Simulation summary

| Compound | Space group | System | Theory | Remark | Result | measured |
|---|---|---|---|---|---|---|
| Zr3Pd4Sb2As2 | I-42m | - | DFT (PBEsol) | - | ΔHf -0.73 eV atom⁻¹ | - |
| In8P4As3Sb | Cm, No. 8 | neutral missing In atom (v_In) (site 3 of 8), 32-atom supercell, elemental reference states | r2SCAN meta-GGA | doubtful | formation energy 4.26 eV | - |
| Mn2Se3 | R-3, No. 148 | - | HSE06 hybrid DFT | - | theoretical band gap 0.00 eV | - |
| LaAu2Zn2 | I4/mmm | (100) surface, 8.2 Å film | WC | - | work function Φ 3.04 eV | - |
| Cd2Ge2PSb3 | C2, No. 5 | - | PET-OMAD-S (machine-learned potential) | - | volume 28.5 A^3/atom | - |
| In3GaAl4N2P6 | Cm | - | MACE-MPA-0 (machine-learned potential) | - | ΔHf -0.29 eV atom⁻¹ | - |
| Tl2GeF6 | Fm-3m, No. 225 | (110) facet, 12.0 Å thick layer | WC | - | electron affinity 2.99 eV | - |
| Y4RuCu3 | - | thin (110)-oriented layer, ca. 7 Å thick, outermost copper exchanged for zinc | HSE06 hybrid DFT | - | work function Φ 3.62 eV | - |
| BaSrSn4O6 | Amm2, No. 38 | - | SCAN | - | volume 19.6 A^3/atom | - |
| ZrIrSi | - | (100) film, about 13 Å thick, with Sn for the outermost Si | HSE06 hybrid DFT | - | work function Φ 4.47 eV | - |
| CoAu5In4 | Cm | (010) surface, 8.8 Å film | r2SCAN meta-GGA | doubtful | E_surf 0.70 J/m^2 | - |
| UFe2CSi | Cmcm, No. 63 | (100) facet, 5.5 Å thick layer | DFT (PBEsol) | doubtful | magnetic moment 0.42 μB per atom | - |
| Ba8Pt3Pd2 | C2/m, No. 12 | (110) facet, 22.9 Å thick layer | HISS | doubtful: it includes the strain energy of another functional's geometry | E_surf 0.41 J/m^2 | - |
| hexagonal Fe3Sn | - | - | WC | - | density of electronic states g(E) within roughly 0.4 eV on either side of the Fermi level 0.760 states/eV per atom; spin polarisation in the vicinity of the Fermi level -16.63 %; maximum spin magnetic moment on a single atom 2.270 Bohr magnetons | ordered moment = 2.2 μB (for Fe, saturation magnetisation) |
| ZnInGeAs3 | Cm, No. 8 | (010) facet, 8.2 Å thick layer | HSE06 hybrid DFT | - | theoretical band gap 1.05 eV | - |
| Ag6Ni2RhAu3 | Cmmm, No. 65 | - | AM05 | - | density of electronic states g(E) within roughly 0.4 eV on either side of the Fermi level 0.988 states/eV per atom | - |
| pašavaite (Pd3Pb2Te2) | - | Pt replacing Pd (Pt_Pd) (9-fold site), 1-in-12 replacement | HISS | - | density of electronic states g(E) within roughly 0.4 eV on either side of the Fermi level 0.228 states/eV per atom | - |
| Fe4Ir4Mn4AlGa3 | P-43m, No. 215 | - | r2SCAN meta-GGA | - | density of electronic states g(E) within roughly 0.4 eV on either side of the Fermi level 0.662 states/eV per atom; spin polarisation in the vicinity of the Fermi level -48.97 %; ω_max(Γ) of the simulation cell 330.6 cm^-1; maximum spin magnetic moment on a single atom 3.661 Bohr magnetons; μ_orb of the most magnetic element 0.050 Bohr magnetons; mixing energy relative to FeIrMnGa and FeIrMnAl in the F-43m structure -1.889 meV per atom | - |
| HfNbSn2S8 | P3m1, No. 156 | vanadium replacing Sn (site 2 of 2), 1-in-6 replacement | rVV10 | - | substitutional energy -1.11 eV | - |
| BaRh2In | - | thin (10-10)-oriented layer, ≈12-Å-thick layer with the outermost Rh substituted by Ir, indices in the ordered crystal's lattice basis | DFT (PBEsol) | - | work function Φ 3.36 eV | - |
| La3RhAl3Sn2 | P-62m, No. 189 | (10-10) facet, 12.9 Å thick layer | DFT (PBEsol) | - | density of electronic states g(E) within roughly 0.2 eV on either side of the Fermi level 0.622 states/eV per atom | - |
| L12 NbRu3 | - | Cr replacing Nb (Cr_Nb), 1-in-8 replacement | r²SCAN+rVV10 | - | density of electronic states g(E) within roughly 0.4 eV on either side of the Fermi level 1.009 states/eV per atom | - |
| Pt3TeS2Se3 | P3m1 | neutral Se vacancy (site 3 of 3), 36-atom cell | rVV10 | - | density of electronic states g(E) within roughly 0.4 eV on either side of the Fermi level 0.350 states/eV per atom | - |
| AgSbS3 | C2/m, No. 12 | - | vdW-DF3-opt1 | - | density of electronic states g(E) within roughly 0.4 eV on either side of the Fermi level 0.408 states/eV per atom | - |
| K2MgGeS4 | I-42m, No. 121 | (100) facet, 11.4 Å thick layer | HSE06 hybrid DFT | - | theoretical band gap 4.08 eV | - |
| La5AgIn4 | P4/mmm, No. 123 | - | DFT (PBEsol) | - | density of electronic states g(E) within roughly 0.2 eV on either side of the Fermi level 0.902 states/eV per atom | - |
| PdNi4In | F-43m, No. 216 | - | DFT (PBEsol) | - | density of electronic states g(E) within roughly 0.4 eV on either side of the Fermi level 1.184 states/eV per atom; modulus of rigidity (Hill average) 69.28 GPa; Young's modulus (Voigt–Reuss–Hill average) 185.6 GPa; C11 270.9 GPa; C12 153.4 GPa; C44 77.32 GPa | - |
| Hf4TiS10 | P-3m1, No. 164 | neutral missing Hf atom (v_Hf) (site 1 of 2), periodic cell with 45 atoms | HSE06+D3(BJ) | - | theoretical largest spacing between adjacent energy levels near the Fermi level 1.228 eV; theoretical electronic gap between occupied and empty levels 1.228 eV | - |
| Cs4H3Br | Pmmm, No. 47 | - | MS2 | doubtful | electron effective mass m* 0.66 m₀ | - |
| NbRu3Ge2 | P4/mmm | - | DFT (PBEsol) | - | C33 353.4 GPa; C44 75.59 GPa; ν (Hill average) 0.347; polycrystalline P-wave velocity 5.810 km/s; polycrystalline transverse sound velocity 2.813 km/s; ΘD (elastic) 389.6 K | - |
| Sc2ZrGa2 | P4/mbm, No. 127 | (100) facet, 11.4 Å thick layer | r2SCAN meta-GGA | - | theoretical band gap 0.00 eV | - |
| ScAlN2 | - | (001) film, about 8 Å thick ({100} on the underlying cubic axes), with Ga for the outermost Sc | HSE12 | - | theoretical band gap 2.00 eV | - |